DFT results

| crystal | symmetry | observed | functional | result |
|---|---|---|---|---|
| NbVO$_4$ | P2$_1$2$_1$2$_1$, #19 | - | r2SCAN+rVV10 | crystallographic density D$_x$ 5.07 g/cm^3; energy relative to the most stable decomposition products 40 meV atom⁻¹; cohesive energy 6.67 eV/atom |
| KCN | I4mm | - | r2SCAN+rVV10 | net magnetization 0.00 μB/atom |
| LuPd$_2$Si | Pnma, #62 | - | GGA-PBE | bulk modulus B$_0$ 133 GPa |
| Cs$_2$CuBr$_4$ | Pnma, #62 | volume 37.30 Å³/atom (diffraction) | r²SCAN | V/N 38.0 A^3/atom |
| RbCrTe | P4/nmm, #129 | - | r2SCAN+rVV10 | crystallographic density D$_x$ 4.74 g/cm^3; energy relative to the most stable decomposition products 149 meV atom⁻¹; cohesive energy 2.96 eV/atom |
| ReMn$_6$Ir$_6$ | P4/mmm, #123 | - | r²SCAN | net magnetization 0.00 μB/atom |
| ScPO4 | F-43m | - | r²SCAN | heat of formation -3.01 eV/atom |
| ordered MnGa$_{0.8}$Al$_{0.2}$ | P4/mmm, #123 | - | r²SCAN | net magnetization 0.00 μB/atom |
| CaZn$_2$N$_2$ | P$\bar{3}$m1, #164 | band gap 1.9 eV (crystalline CaZn2N2, powder, 300 K, optical absorption) | HSE | calculated energy band gap 1.86 eV |
| LiBiTe$_2$ | R$\bar{3}$m, #166 | - | rev-vdW-DF2 | V/N 29.2 A^3/atom |
| V3Re5B4 | P1 | - | r²SCAN | heat of formation -0.51 eV/atom |
| CsMn$_2$Zn$_2$As$_3$ | P4mm, #99 | - | r2SCAN+rVV10 | maximum magnetic moment on an individual atom 3.94 Bohr magnetons; net magnetization 0.00 T; lowest energy among non-FM spin configurations, referenced to FM -416 meV per magnetic atom |